DFT results

When BaHgSe2 in Pmc21 (on the r2SCAN+rVV10 structure) is calculated with G0W0@PBE, the calculated lowest direct bandgap is 1.73 eV. In experiments on it, the band gap is 1.56 eV (optical diffuse reflectance spectroscopy).

When GdScS3 in Pnma, no. 62 is calculated with PBEsol (remark: in its own antiferromagnetic order), the magnetization M is 0.0 μB per atom.

When K2Sn2S5 in C2/c, no. 15 is calculated with r2SCAN, the cohesive energy per atom is 3.45 eV per atom.

We ran r2SCAN-L on tetragonal CsAuI3 perovskite in I4/mmm and found that its formation energy is -0.8 eV per atom.

When rock-salt titanium nitride in Fm-3m, no. 225 is calculated with optB88-vdW, the C33 is 600 GPa, the C44 is 165 GPa and the C66 is 165 GPa. In experiments on it, the C44 is 163 GPa (cubic).

We ran HSEsol on fluorite cadmium fluoride in Fm-3m, no. 225 and found that its highest Γ-point phonon frequency including LO-TO splitting is 395 cm^-1 and its zone-center LO phonon frequency is 395 cm^-1. As measured, CdF2 (Fm-3m) has a zone-centre LO phonon of 384 cm⁻¹ (fluorite, single crystal, 295 K).

We ran PBE+D3 on Ti2GeC MAX phase and found that its bulk modulus B is 170 GPa. In the lab, Ti2GeC (P63/mmc) shows a bulk modulus of 211 GPa (MAX phase).

We ran HSE06 on InSb2S4Cl in C2/m, no. 12 and found that its calculated lowest direct bandgap is 2.31 eV. Experimentally, it has a band gap of 1.8 eV (UV-vis diffuse reflectance).